First-principles data

Task: estimate the PBEsol result for CsPS3 in Immm.
Answer: volume 29.9 Å³/atom

Q: What does r2SCAN give for CaHOAt in C2/m?
A: The volume is 22.4 Å³/atom.

Task: estimate the r2SCAN result for Ba3SrCa2S6 in Cm.
Answer: volume 28.7 Å³/atom

Task: estimate the LDA result for PdIn intermetallic in Pm-3m.
Answer: volume 16.6 Å³/atom

Task: estimate the SevenNet-0 (machine-learned potential) result for MgYPdAg intermetallic in F-43m.
Answer: volume 20.5 Å³/atom

Q: What does r2SCAN give for WCoCuAl in P4mm?
A: The volume is 12.6 Å³/atom.

Q: What does HSE06 give for LiCuHgSnS4 in I-4?
A: The volume is 22.2 Å³/atom.

Task: estimate the SCAN+rVV10 result for CaH2 in P42/mnm.
Answer: volume 15.5 Å³/atom
Measurements on CaH2 (Pnma) find a volume of 12.25 Å³/atom (150 K, diffraction).

Q: What does r²SCAN+D3(BJ) give for B2 YIn in Pm-3m?
A: The volume is 26.0 Å³/atom.
In experiments on it, the volume is 27.65 Å³/atom (diffraction).

Q: What does PBEsol give for Ta3Co4Rh in Cmmm?
A: The volume is 13.2 Å³/atom.

Q: What does PET-MAD-S 1.6 (machine-learned potential) give for NbSb2 in Immm (remark: doubtful: it relaxed to a cell whose proportions differ from the given one's by over 8%)?
A: The volume is 24.6 Å³/atom.
In experiments on NbSb2 (C2/m), the volume is 22.25 Å³/atom (130 K, diffraction).

Task: estimate the BEEF-vdW result for AlBAsSb in Pmm2 (+4.5% strain applied along the [001] axis).
Answer: volume 21.9 Å³/atom

Q: What does r2SCAN give for GaAl6P3As4 in C2/m?
A: The volume is 17.4 Å³/atom.

Task: estimate the r2SCAN result for Be3Zn3TeSe5 in Cm.
Answer: volume 20.9 Å³/atom

Q: What does PET-MAD-S 1.6 (machine-learned potential) give for SnPb5C4Ge2 in P1?
A: The volume is 22.0 Å³/atom.

Q: What does PBEsol give for CoSn2 intermetallic in I4/mcm (+3% strain applied along the [110] axis)?
A: The volume is 18.0 Å³/atom.
When unstrained CoSn2 (I4/mcm) is measured, the volume is 18.42 Å³/atom (diffraction).